- Fe2CsS3 (space group C2/m), neutral Cs vacancy (V_{Cs}), 24-atom host supercell: HSEsol (remark: doubtful: the run may have ended in a false, metastable or unconverged electronic or spin state) computed largest energy gap near the Fermi level 2.071 eV, computed HOMO-LUMO gap 0.000 eV, total spin magnetic moment of the cell 0.000 μ_B
- RuTaSi (space group Pnma): DFT-r2SCAN formation enthalpy -0.71 eV/atom
- Y2NiSi2, (001) film, about 9 Å thick (on the ordered crystal's own axes), with La for the outermost Y: MS0 near-Fermi-level density of states (DOS, window half-width ≈ 0.2 eV) 0.522 states/eV per atom
- Co2RbSe2 (space group I4/mmm): DFT (LDA) near-Fermi-level density of states (DOS, window half-width ≈ 0.4 eV) 0.908 states/eV per atom, electron spin polarization in an energy window around EF 21.94 %, largest single-site spin moment (m_max) 0.769 μ_B [experiment: ordered moment 0.59 μB (single crystal, for Co, SQUID-VSM magnetisation)]
- ZnCd5S2SeTe3 (space group Cm): DFT-HSE06 theoretical density 5.372 g cm⁻³, average nearest-neighbour interatomic distance 2.602 Å, unit-cell edge length a 14.56 Å, lattice constant b 4.388 Å, lattice constant c 12.36 Å, conventional-cell β 115.4 °
- AuPd9Ta2 (space group P4/mmm): DFT-r2SCAN near-Fermi-level density of states (DOS, window half-width ≈ 0.4 eV) 0.277 states/eV per atom
- PtNaRbF6 (space group P312), neutral H interstitial defect (H_{i}), 27-atom host supercell: DFT-PBEsol (remark: doubtful) computed largest energy gap near the Fermi level 1.237 eV
- ScYAs2O8 (space group I-4m2): DFT-HSE06 computed largest energy gap near the Fermi level 6.018 eV, computed HOMO-LUMO gap 6.018 eV